Al3Ga2P2As3 (Imm2), -2% biaxial strain in the (100) plane by PBE → lattice parameter a 4.040 Å, unit-cell edge length b 19.55 Å, unit cell dimension c 5.530 Å, density ρ 3.856 g/cm3, mean nearest-neighbour (NN) spacing 2.392 Å, shortest As–neighbor distance in the first coordination shell 2.439 Å
B1 VC by rev-vdW-DF2 → volume per atom 8.9 Å3/atom; vs experiment: volume = 9.14 Å³/atom (diffraction)
HfZnCu2S4 (I-4), +2% uniaxial strain along [110], other dimensions held by PBEsol (remark: doubtful) → direction-averaged hole mass m_h (harmonic mean) 0.781 mₑ
GdCo3B2 (P6/mmm), +3% uniaxial strain along [0001] by PBE → magnetic moment 1.14 μB per atom; vs experiment: unstrained GdCo3B2 (P6/mmm): saturation moment per atom = 1.15 μB
NiPt3IrFe3 (P2/m) by PBEsol → volume per atom 13.2 Å3/atom
BiZn (Pbca) by SevenNet-l3i5 (machine-learned potential) → volume per atom 28.4 Å3/atom; vs experiment: BiZn (P63mc): volume = 33.44 Å³/atom (diffraction)
InGaAsBi (Pmm2), +2.4% biaxial strain in the (100) plane by PBE → density of states within about 0.2 eV of the Fermi energy 0.188 states/eV per atom, E(ε) − E(0) 7.106 meV per atom, average in-plane stress (σ_xx + σ_yy)/2 (tensile > 0) 1.379 GPa
MoNbS4 (R3m), +0.8% uniaxial strain along [1-100] by PBE+D3(BJ) → average transverse strain -0.170 %
NbTaCN (P4/mmm), -1.2% biaxial strain in the (100) plane by BLYP → volume per atom 11.4 Å3/atom
Ru3PtNiSi5 (P4mm) by MACE-MPA-0 (machine-learned potential) → volume per atom 12.7 Å3/atom
Mo5W3N8 (P-6m2) by PET-OMAD-S (machine-learned potential) → volume per atom 9.9 Å3/atom
L12 Au3Ni (Pm-3m) by PET-OMat-S (machine-learned potential) → volume per atom 16.2 Å3/atom